DFT results

PBE predicts that L12 Pt3Cu (Pm-3m) has a formation energy of -0.11 eV/atom. PBEsol gives NiRu2Al3 (P-3m1) a formation energy of -0.71 eV/atom. PET-OMat-S (machine-learned potential) gives TiCoCu2 (P4mm) a formation energy of -0.12 eV/atom. LAK predicts that Sr2CaNSb (P4/mmm) has a formation energy of -1.05 eV/atom. optB86b-vdW predicts that rock-salt ZnTe (Fm-3m) has a formation energy of -0.18 eV/atom. Experimentally, ZnTe (zincblende (B3), F-43m) has a formation enthalpy of -120 kJ/mol (298 K). PBE gives YBi2O4Cl (P4/mmm) a formation energy of -2.06 eV/atom. WC predicts that CsAu3Te2 (P-3m1) (remark: doubtful: it includes the strain energy of another functional's geometry) has a formation energy of -0.31 eV/atom. PBEsol predicts that B1 CsCl has a formation energy of -2.01 eV/atom. When CsCl (Pm-3m) is measured, the formation enthalpy is -443.1 kJ/mol (298.15 K, evaluated thermochemical data).